compound; space group; functional; result; measured
Cs2HgPo2; C2/m; EV93; "mean electronic relative permittivity 5.382; long-wavelength refractive index (mean over directions) 2.320"; -
MgO2; #63; HSE; calculated band gap 4.0 eV; MgO2 (Pa-3): optical gap = 4.41 eV (nanostructure, UV-Vis absorption)
NaSrAlH6; F-43m; RPA@r²SCAN; formation energy -0.4 eV/atom; -
Sn3SrSe4; #65; GGA-PBEsol; calculated band gap 0.0 eV; -